Computed values

| crystal | symmetry | system | functional | remark | electron effective mass [m_e] | experiment |
|---|---|---|---|---|---|---|
| alpha-gallium sesquioxide | R-3c, no. 167 | +1.2% (10-10) biaxial strain | HSE06 hybrid DFT | - | 0.25 | Ga2O3 (alpha (corundum, rhombohedral), R-3c): electron mass 0.297 m_e (film, in the basal plane, infrared ellipsometry) |
| FeNb2S6 | Cm | +1.6% uniaxial strain along [010], other dimensions held | r²SCAN+rVV10 | doubtful | 0.54 | - |
| GaSCl | Amm2, no. 38 | +1.5% (001) biaxial strain | DFT-LDA | - | 0.35 | - |
| xenon | Im-3m, no. 229 | - | rVV10 | - | 0.36 | - |
| KZnAs | P63/mmc, no. 194 | - | r2SCAN meta-GGA | - | 0.08 | - |
| SrCd5Se6 | C2/m, no. 12 | - | r2SCAN meta-GGA | - | 0.31 | - |
| ilmenite-type ZnSnO3 | R-3 | -1% uniaxial strain along [0001] | r2SCAN meta-GGA | - | 0.22 | - |
| hexagonal SrNiO3 | P63/mmc | +0.8% biaxial strain in the (11-20) plane | DFT (PBEsol) | doubtful | 1.24 | - |
| TiW2O8 | P-3m1, no. 164 | - | N12 | - | 0.93 | - |
| Ca2MnO3 | Immm, no. 71 | +3.6% [010] uniaxial strain | r²SCAN+rVV10 | - | 1.03 | - |
| Cs3TcO4 | I-42m, no. 121 | - | DFT (PBEsol) | - | 1.05 | - |
| alpha-perfluoromethane | C2/c, no. 15 | at 1 GPa | r²SCAN+D3(BJ) | - | 0.65 | - |
| ordered Mg0.5Zn0.5Se | Pmc21, no. 26 | - | LMBJ | - | 0.23 | - |
| CsRb2Au3Sb2 | R-3m, no. 166 | - | OFR2 | doubtful | 0.34 | - |
| AgAlSnS4 | C2, no. 5 | - | r2SCAN meta-GGA | - | 0.34 | - |
| BaAl2ZrO6 | R32 | at 6 GPa | r2SCAN meta-GGA | - | 1.51 | - |